{"compound": "Ag1 Ge1 Se4 Tl1", "space_group": "I-4", "system": "at the lattice parameters of AgInGeSe4", "method": "vdW-DF-cx", "calculated band gap [eV]": 0.30}
{"compound": "Cs1 I3 K2", "space_group": "P-3m1", "method": "PBEsol", "lowest optical phonon at the zone centre (negative if imaginary) [cm⁻¹]": 37.08}
{"compound": "Ba2LaRuO6", "space_group": "P-1", "method": "LDA", "remark": "not the ground state", "net moment [μB/atom]": 0.29}
{"compound": "Ge3 Rh5", "space_group": "Cmmm", "method": "N12", "volume [Å³/atom]": 13.8}
{"compound": "ScSbSeTe2", "space_group": "C2/m", "method": "rVV10", "remark": "without LO-TO splitting", "top optical phonon [cm-1]": 235}
{"compound": "ordered TaSi0.5Ge0.5", "space_group": "Cmmm", "method": "PBEsol", "lowest optical phonon at the zone centre (negative if imaginary) [cm⁻¹]": -91.88}
{"compound": "ordered In0.2Ga0.8P", "space_group": "I-4m2", "system": "at the lattice parameters of InGa4As5", "method": "PBEsol", "lowest optical phonon at the zone centre (negative if imaginary) [cm⁻¹]": 63.16}
{"compound": "Cu4 In1 Mg1", "space_group": "F-43m", "method": "rVV10", "volume [Å³/atom]": 15.0}
{"compound": "half-Heusler ScAuPb", "method": "r2SCAN", "volume [Å³/atom]": 23.8}
{"compound": "ilmenite-type magnesium metagermanate", "system": "uniaxial [0001] strain of -1%", "method": "rigid-ion Morse (force field)", "volume [Å³/atom]": 9.9, "experiment": "unstrained MgGeO3 (R-3): volume = 9.67 Å³/atom (diffraction)"}
{"compound": "ordered Al0.5Ga0.5As0.75Sb0.25", "space_group": "Amm2", "method": "r²SCAN+SOC", "energy of formation [eV/atom]": -0.43}
{"compound": "Hf3 Te2", "space_group": "I4/mmm", "method": "r²SCAN-L", "density of states within about 0.2 eV of the Fermi level [states/eV per atom]": 0.464}
{"compound": "vacancy-ordered double perovskite rubidium hexabromoplatinate", "space_group": "Fm-3m", "method": "LDA", "calculated smallest direct gap [eV]": 0.836}
{"compound": "zinc-blende Si0.5Ge0.5", "system": "uniaxial [110] strain of +1.5%", "method": "WC", "lowest optical phonon at the zone centre (negative if imaginary) [cm⁻¹]": 402.8}
{"compound": "NbNi2Si3", "space_group": "P-4m2", "method": "LDA", "density of states within about 0.2 eV of the Fermi level [states/eV per atom]": 0.529}
{"compound": "Mo1 Re2 S3 Se2 Te1", "space_group": "Cm", "method": "HSE06+D3(BJ)", "volume [Å³/atom]": 18.7}
{"compound": "C5 Mo1 Nb2 W2", "space_group": "P3m1", "method": "PBEsol", "phonon-limited resistivity at 300 K [μΩ cm]": 33.1}
{"compound": "Al5 Cu1 Mo2", "space_group": "P4/mmm", "method": "PET-OMAD-S (machine-learned potential)", "energy of formation [eV/atom]": -0.25}
{"compound": "Ga1 Sc3", "space_group": "Pm-3m", "method": "r2SCAN", "remark": "doubtful", "electrons' mean free path at 300 K [nm]": 1.384}
{"compound": "ordered Hf0.5Zr0.5AgCuAl", "space_group": "P-4m2", "method": "PET-OMAD-S (machine-learned potential)", "remark": "without LO-TO splitting", "top optical phonon [cm-1]": 262}
{"compound": "Cu2 O1 Se1", "space_group": "I-42d", "method": "HSE06", "energy of formation [eV/atom]": -0.10}
{"compound": "ordered Zn0.6Mg0.4S0.2Te0.8", "space_group": "R3m", "method": "HSE06", "lowest optical phonon at the zone centre (negative if imaginary) [cm⁻¹]": 28.06}
{"compound": "Cu1 Sn1 Zr1", "space_group": "P63mc", "method": "r2SCAN", "volume [Å³/atom]": 18.8}
{"compound": "Co1 Ni1 O2", "space_group": "R-3m", "system": "ε_biax = +2.4% in the (0001) plane", "method": "r2SCAN", "remark": "without LO-TO splitting", "top optical phonon [cm-1]": 746}
{"compound": "Ba3Sr3S2Se4", "space_group": "Cm", "method": "HSE06", "calculated band gap [eV]": 2.96}
{"compound": "cadmium cyanamide", "space_group": "R-3m", "system": "ε_biax = +1% in the (0001) plane", "method": "PBEsol", "energy relative to the unstrained cell [meV/atom]": 1.049, "mean in-plane stress, positive in tension [GPa]": 1.275}
{"compound": "Ge2 Si4 Ta2 W1", "space_group": "C222", "method": "BEEF-vdW", "volume [Å³/atom]": 14.9}
{"compound": "Si4 Ta1 Zr5", "space_group": "P4/m", "method": "LDA", "density of states within about 0.2 eV of the Fermi level [states/eV per atom]": 0.613}
{"compound": "Cu1 Ni4 Ti1", "space_group": "F-43m", "method": "r2SCAN", "energy of formation [eV/atom]": -0.23}
{"compound": "Al1 Ti5", "space_group": "Cmmm", "method": "WC", "density of states within about 0.4 eV of the Fermi level [states/eV per atom]": 1.312}
{"compound": "B19 MoRh", "space_group": "Pmma", "method": "HISS", "remark": "without LO-TO splitting", "top optical phonon [cm-1]": 231}
{"compound": "In4AuSb5", "space_group": "R3m", "method": "PET-OMat-S (machine-learned potential)", "shear modulus (Hill average) [GPa]": 9.85, "Young's modulus (Hill average) [GPa]": 27.32, "elastic constant C11 [GPa]": 60.10, "elastic constant C12 [GPa]": 31.95, "elastic constant C13 [GPa]": 29.43, "elastic constant C33 [GPa]": 60.07}